DFT results

Crystal & Space group & Functional & Remark & Result & experimental value \\
\hline
diamond-cubic Ge & Fd-3m & PW91 & doubtful & G_Hill 41.32 GPa; Hill-averaged Young's modulus 101.1 GPa; C11 101.7 GPa; C12 40.43 GPa; C44 50.49 GPa; Hill-averaged Poisson ratio 0.223 & shear modulus 55 GPa (polycrystal, 298 K), Young's modulus 133 GPa (single crystal, 298 K, whisker, along its axis), C11 128.4 GPa (single crystal), C12 48.8 GPa (single crystal, 298 K), C44 67.1 GPa (at room temperature, by ultrasonic waves, on a single crystal), Poisson's ratio 0.26 (296 K) \\
ScIn6GaO12 & #146 & MACE-MPA-0 (machine-learned potential) & - & G_Hill 63.72 GPa; Hill-averaged Young's modulus 168.2 GPa; max. Γ phonon freq. (computed cell) 600.2 cm⁻¹; excess enthalpy over a mechanical mixture of R32 In3GaO6 and R32 ScIn3O6 4.675 meV atom⁻¹; Hill-averaged Poisson ratio 0.320; longitudinal sound speed in the polycrystalline material 6.071 km s⁻¹ & - \\